TaP (Cmcm) was studied in DFT-r2SCAN (remark: doubtful: two programs disagree under PBEsol), where its imaginary refractive index (589 nm) equals 2.881.
Within rVV10, C12H6S6 (C2/c) (lattice parameters set to C12H6Se6 values) is found to have a calculated direct gap E_g,dir of 1.012 eV.
Within DFT-r2SCAN, SnMn4Se2Te3 (I-4m2) is found to have a net magnetic moment μ of 2.00 μB per atom.
V2Ga intermetallic (Cmcm) was studied in DFT-PBEsol (remark: doubtful: the cells may differ in a second way, such as a distortion that only some of them made, so their differences needn't come from the stated change), where its reflectivity at 589 nm equals 58.96 %, its optical constant n at 589 nm equals 3.971, its optical constant n at 193 nm equals 1.665 and its imaginary refractive index (193 nm) equals 2.602.
the rubidium copper scandium fluoride RbCuScF6 (P312) was studied in SevenNet-l3i5 (machine-learned potential), where its cell volume per atom equals 17.8 Å^3/atom.
Within PET-MAD-S 1.6 (machine-learned potential), the rubidium potassium copper phosphide RbK2Cu3P2 (R-3m) is found to have a cell volume per atom of 23.9 Å^3/atom.
Within DFT-HSE06, NbAl5 intermetallic (R32) is found to have a cell volume per atom of 16.2 Å^3/atom.
Sr10N4SeS3 (P1) (-3% biaxial strain in the (010) plane) was studied in DFT-r2SCAN, where its hole effective mass m_h* harmonically averaged over directions equals 1.729 m0, its energy relative to the unstrained structure equals 15.96 meV atom⁻¹ and its half-trace of the in-plane stress tensor (compression negative) equals -3.446 GPa.
Within DFT-PBEsol, the mercury zinc arsenide HgZn4As3 (R-3m) is found to have a cell volume per atom of 19.9 Å^3/atom.
Within AM05, Y5HfN6 (C2/m) (at 15 GPa) is found to have an electronic DOS in a window of about ±0.4 eV centered on the Fermi energy of 0.116 states/eV per atom.
CoAl (P213) was studied in DFT (LDA), where its E_f equals -0.46 eV atom⁻¹. Experimentally, CoAl (Pm-3m) has a formation enthalpy of -108 kJ/mol (give or take 0.03, by calorimetry, though another measurement gave -0.694 eV).
okayamalite (Ca2B2SiO7) was studied in DFT-PBEsol (remark: doubtful), where its hole effective mass m_h* harmonically averaged over directions equals 4.430 m0.
Nb7Ni (Im-3m) was studied in PET-OMat-S (machine-learned potential) (remark: without LO-TO splitting), where its highest optical phonon frequency at Γ equals 231 1/cm.
RbMgCrCl6 (P312) was studied in DFT-PBEsol, where its E_f equals -1.62 eV atom⁻¹.
Within r²SCAN+rVV10, ordered IrOBr0.5Cl1.5 (C2) is found to have an electronic DOS in a window of about ±0.2 eV centered on the Fermi energy of 0.551 states/eV per atom.
the vanadium titanium silicide VTiSi4 (F222) was studied in DFT-HSE06, where its electronic DOS in a window of about ±0.2 eV centered on the Fermi energy equals 0.215 states/eV per atom.
Cu4ZnHgGe2S2Se6 (Cm) (+3% biaxial strain in the (001) plane, other dimensions held) was studied in DFT-r2SCAN, where its nearest-neighbor distance averaged over all atoms equals 2.388 Å, its distance from zinc to the closest atom in its first coordination shell equals 2.432 Å and its maximum first-shell bond length around zinc equals 2.562 Å.
Within AM05, BaTeBr6 (C2/m) is found to have a calculated electronic band gap of 1.19 eV.
C8H10N2O3 (Cc) was studied in r²SCAN+D3(BJ), where its cell parameter a equals 13.77 Å, its c lattice constant equals 8.032 Å, its density equals 1.426 g/cc, its nearest-neighbor distance averaged over all atoms equals 1.136 Å, its angle between the a and c axes of the conventional cell equals 116.7 degrees and its distance from nitrogen to the closest atom in its first coordination shell equals 1.028 Å. In the lab, C8H10N2O3 (Cc) shows a = 14.15, b = 9.285, c = 8.108 Å (single crystal, 223 K, single-crystal X-ray diffraction, on the paper's own axes).
V2PdCu intermetallic (P4/mmm) was studied in HSEsol, where its calculated electronic band gap equals 0.00 eV.
Within DFT-r2SCAN, ordered TiSbTe0.5Se0.5 (Imm2) is found to have a cell parameter a of 3.701 Å, a length of lattice vector b of 5.658 Å, a c lattice constant of 12.80 Å, a density of 6.762 g/cc, a nearest-neighbor distance averaged over all atoms of 2.737 Å and a distance from tellurium to the closest atom in its first coordination shell of 2.770 Å.
CsAuBr2I (I4/mmm) was studied in PET-OMAD-S (machine-learned potential), where its C44 equals 2.84 GPa and its VRH Poisson's ratio equals 0.287.
Within DFT-r2SCAN, Sc2Fe3Ir intermetallic (R-3m) (↑↑↓ spin order) is found to have a net magnetic moment μ of 0.38 μB per atom.
ordered Cu2SnSe0.5S0.5Te2 (Cm) was studied in DFT-r2SCAN, where its cell volume per atom equals 26.2 Å^3/atom.
the chromium manganese gold nitride CrMn2AuN (P4/mmm) was studied in DFT-r2SCAN, where its electronic DOS in a window of about ±0.2 eV centered on the Fermi energy equals 0.499 states/eV per atom, its spin polarization ratio near the Fermi energy equals 39.64 % and its largest local magnetic moment (spin contribution) equals 3.712 Bohr magnetons.
Within PET-OMAD-S (machine-learned potential), the silver telluride Ag2Te3 (Fdd2) is found to have a cell volume per atom of 28.8 Å^3/atom.
the ruthenium bismuth oxide Ru2BiO6 (P-31m) ((0001)-plane biaxial strain: +3%) was studied in OFR2, where its cell volume per atom equals 12.6 Å^3/atom.
Within DFT-r2SCAN, Y3TaO7 (Cmcm) (+2.25% shear strain between [001] and [100]) is found to have a calculated direct gap E_g,dir of 4.115 eV.
Within MACE-MPA-0 (machine-learned potential), the manganese rhodium cobalt germanide MnRhCoGe (F-43m) is found to have a longitudinal wave speed c_L in a polycrystal of 5.480 km s⁻¹, a transverse sound velocity v_t of the polycrystalline aggregate of 2.408 km s⁻¹ and a Debye temperature from elastic wave velocities of 343.3 K.
the nickel copper selenide Ni2CuSe6 (C2/m) was studied in DFT (LDA), where its electronic DOS in a window of about ±0.2 eV centered on the Fermi energy equals 0.475 states/eV per atom.
FeIr4Ni4 intermetallic (I4/mmm) was studied in DFT-PBEsol, where its cell volume per atom equals 12.3 Å^3/atom.
MoIr3 (P63/mmc) (+1.5% uniaxial strain along [1-100]) was studied in DFT-r2SCAN, where its cell parameter a equals 5.570 Å, its c lattice constant equals 4.379 Å, its density equals 19.16 g/cc, its nearest-neighbor distance averaged over all atoms equals 2.709 Å, its distance from iridium to the closest atom in its first coordination shell equals 2.708 Å and its maximum first-shell bond length around iridium equals 2.787 Å. As measured, unstrained MoIr3 (P63/mmc) has a = 5.487, c = 4.385 Å (polycrystal, X-ray powder diffraction).